First-principles data

hexagonal KS (P-62m), point defect Br(S) (site 2 of 2), with 5.56% bromine by DFT (PBE) (remark: doubtful) => total spin magnetic moment of the cell 0.492 μB, max. atomic spin moment m_s 0.191 μB
LiI (Fm-3m), (110) surface, 4.3 Å film by PBEsol+D3 => computed minimum direct band gap 4.012 eV; vs measured: bulk LiI (rock salt, Fm-3m): band gap 6.1 eV (mostly low-temperature values)
monoclinic NaFeO2 (C2/m) by DFT (LDA) => max. atomic spin moment m_s 3.980 μB; vs measured: NaFeO2 (β, Pna21): ordered moment 4.2 μB (for Fe, 290 K)
cubic ScTi3N4 (Pm-3m) by DFT (PBEsol) => mean atomic volume 9.7 Å³/atom
hexagonal CaCu5 (P6/mmm) by DFT (r2SCAN) => formation energy from the elements -0.11 eV per atom
rhombohedral Sn2Si3C2Ge3 (R3m), (11-20) surface plane, 7.5 Å slab by DFT (r2SCAN) => surface energy σ 0.67 J m⁻²
hexagonal YSc (P-6m2), (11-20) surface plane, 10.3 Å slab by DFT (PBEsol) => DOS within ~0.2 eV of E_F 2.022 states/eV per atom
rhombohedral VTiCN (R3m), point defect Sn(Ti), with 14.3% tin by DFT (r2SCAN) => cell length a 2.989 Å, c lattice constant 14.77 Å, average distance from the dopant site to its 6 nearest neighbors 2.178 Å, atomic volume change ΔΩ/Ω_0 2.499 %
rhombohedral ScInO3 (R32) by DFT (PBE) => cell length a 5.452 Å, c lattice constant 14.63 Å
tetragonal GeSiO4 (P-42_1m), (100) surface plane, 4.3 Å slab by DFT (PBE) => computed band gap 3.19 eV
rhombohedral Pb5S3Te2 (R-3m), (11-20) surface plane, 4.3 Å slab by DFT (PBEsol) => mean distance to the closest neighbouring atom 2.757 Å, distance between the top and bottom atomic planes of the slab 2.347 Å, shortest interatomic distance d_min 2.688 Å
tetragonal Li4NF (I4_1/a) by PBE+D3 => computed largest E_g near the Fermi energy 2.326 eV, computed E_gap (HOMO-LUMO) 2.326 eV
orthorhombic NbW3S8 (Pmm2), point defect As(S) (site 3 of 4), 1 in every 16 substituted by PBE+D3(BJ) => cell length a 3.201 Å, lattice parameter b 11.89 Å, c lattice constant 5.550 Å, average distance from the dopant site to its 3 nearest neighbors 2.554 Å, atomic volume change ΔΩ/Ω_0 -0.084 %
orthorhombic BN (Fmm2), neutral point defect V(N), periodic cell with 24 atoms by rSCAN => total spin magnetic moment of the cell 0.978 μB, max. atomic spin moment m_s 0.045 μB
rhombohedral CSi7 (R3), point defect Al(Si) (site 2 of 3), 1 in every 28 substituted by RPBE => DOS within ~0.4 eV of E_F 0.157 states/eV per atom
trigonal Ga3PAs2 (P3m1), (11-20) surface plane, 7.9 Å slab by PBE0@PBE => computed band gap 2.35 eV
Sr2MgB2O6 (C2/m), Ge substituting for B, 16.7% Ge by DFT (PBE) => total spin magnetic moment of the cell 1 μB, max. atomic spin moment m_s 0.283 μB
HgTe, (110)-oriented slab, thickness: approx. 7 Å by DFT (PBE) => cell length a 4.699 Å, lattice parameter b 6.645 Å, mean distance to the closest neighbouring atom 2.827 Å, out-of-plane distance between the outermost atoms 5.070 Å
orthorhombic W3MoS4Se4 (Pmm2), neutral point defect V(Se) (next to 1 Mo and 2 W), 24-atom cell, chemical potentials of the pure elements by PET-OMat-S+D3(BJ) (machine-learned potential) => E_f 3.11 eV
FeB-type YNi (Pnma), (001) surface, 5.4 Å film by PET-OMat-S (machine-learned potential) => surface energy σ 1.10 J m⁻²
Hf2ZrTiO8 (Pmm2), neutral Hf vacancy (site 1 of 2), 24-atom cell, from the pure elements by DFT (PBE) => E_f 17.70 eV
AuIn (P4/mmm), (110) surface, 8.0 Å film by PBE+rVV10L => DOS within ~0.2 eV of E_F 0.322 states/eV per atom
tetragonal Hf2Zr2Si4SeS3 (I4mm) by DFT (PBE) => mean atomic volume 17.4 Å³/atom
BiSbSe2Br2 (P21/m) by PBE+D3(BJ) => computed largest E_g near the Fermi energy 1.246 eV, computed E_gap (HOMO-LUMO) 1.246 eV
wurtzite CdTe, (11-20) surface plane, 9.2 Å slab by DFT (PBEsol) => surface energy σ 0.23 J m⁻²
Heusler TiCo2Sn (Fm-3m) by DFT (PBEsol) => cell length a 6.004 Å, ρ 8.731 g/cc, mean distance to the closest neighbouring atom 2.600 Å, shortest interatomic distance d_min 2.600 Å; vs measured: a = 6.077 Å (Heusler), density 8.49 g/cm³ (AlCu2Mn type, X-ray density)
hexagonal TaMoSe4 (P-6m2), point defect Bi(Se) (next to 3 Mo), 1 in every 16 substituted by PBE+D3(BJ) => cell length a 3.363 Å, c lattice constant 12.68 Å, average distance from the dopant site to its 3 nearest neighbors 2.869 Å, atomic volume change ΔΩ/Ω_0 0.937 %
L21 ScCu2In by DFT (PBE) => mean atomic volume 16.6 Å³/atom; vs measured: volume 16.09 Å³/atom (diffraction)
orthorhombic BeIBr (Ima2) by HSE06@PBE => computed band gap 5.44 eV
monoclinic ZrSnSSe3 (Cm), free-standing 2D crystal, 2-layer-thick film by DFT (LDA) => DOS within ~0.2 eV of E_F 0.216 states/eV per atom
rhombohedral ZnGeN2 (R3m), (11-20) surface plane, 4.8 Å slab by DFT (PBE) => computed band gap 0.58 eV; vs measured: bulk ZnGeN2 (Pna21): band gap 3.2 eV (powder, diffuse reflectance at room temperature)
BiSbSe2Te, free-standing 2D crystal by DFT (PBE) => ionization energy 5.65 eV